Simulation summary

| crystal | space group | system | method | remark | result | experiment |
|---|---|---|---|---|---|---|
| monoclinic PbCu₆Pt₂Sr₄As₇ | Cm | dopants far apart | DFT-PBEsol | - | electronic DOS in a window of about ±0.4 eV centered on the Fermi energy 0.364 states/eV per atom | - |
| orthorhombic BaSiGe | Amm2 | - | DFT (LDA) | - | electronic DOS in a window of about ±0.4 eV centered on the Fermi energy 0.514 states/eV per atom | - |
| trigonal In₃Pd₂ | P3̄m1 | substitutional yttrium impurity at the palladium site (Y_Pd), 1-in-18 replacement | HISS | - | electronic DOS in a window of about ±0.4 eV centered on the Fermi energy 0.238 states/eV per atom | - |
| tetragonal MoHfSb | I4/mmm | neutral molybdenum-on-antimony antisite defect (Mo_Sb), 30 atoms/cell | r2SCAN-L | - | electronic DOS in a window of about ±0.4 eV centered on the Fermi energy 0.438 states/eV per atom | - |
| V5S8 | C2/m | - | BEEF-vdW | - | electronic DOS in a window of about ±0.4 eV centered on the Fermi energy 0.724 states/eV per atom; spin polarisation in the vicinity of the Fermi level 15.21 %; largest on-site spin moment 1.709 μB | ordered moment = 1.5 μB (for V, neutron diffraction) |
| cubic Al₃Ti | - | substitutional zirconium impurity at the titanium site (Zr_Ti), 1-in-8 replacement | optPBE-vdW | - | electronic DOS in a window of about ±0.4 eV centered on the Fermi energy 0.549 states/eV per atom | - |
| monoclinic Co₃Ca₂O₈ | C2/m | substitutional chlorine impurity at the oxygen site (Cl_O) (site 1 of 3), 1-in-16 replacement | DFT-PBEsol | - | electronic DOS in a window of about ±0.4 eV centered on the Fermi energy 0.482 states/eV per atom; spin polarisation in the vicinity of the Fermi level -57.11 %; net spin magnetic moment per cell 5 μB; largest on-site spin moment 0.689 μB | - |
| tetragonal Pd₃Pt₄Ru | I4/mmm | neutral carbon at an interstitial site (Cᵢ), 32 atoms/cell | DFT-r2SCAN | - | electronic DOS in a window of about ±0.4 eV centered on the Fermi energy 1.295 states/eV per atom | - |
| TaZn2Al5 | C2/m | - | r2SCAN+D3(BJ) | - | electronic DOS in a window of about ±0.4 eV centered on the Fermi energy 0.344 states/eV per atom | - |
| NbWMoS6 | P3m1 | neutral S interstitial, 36-atom cell | HSE06+D3(BJ) | doubtful: the cell, or its vacuum, may be too small for this result | electronic DOS in a window of about ±0.4 eV centered on the Fermi energy 0.219 states/eV per atom | - |
| cubic Laves phase Co₂Ta | - | - | DFT-r2SCAN | - | electronic DOS in a window of about ±0.4 eV centered on the Fermi energy 1.001 states/eV per atom; spin polarisation in the vicinity of the Fermi level 5.95 %; largest on-site spin moment 1.501 μB | - |
| tetragonal CuAgScY | P4mm | - | DFT-PBEsol | - | electronic DOS in a window of about ±0.4 eV centered on the Fermi energy 0.847 states/eV per atom | - |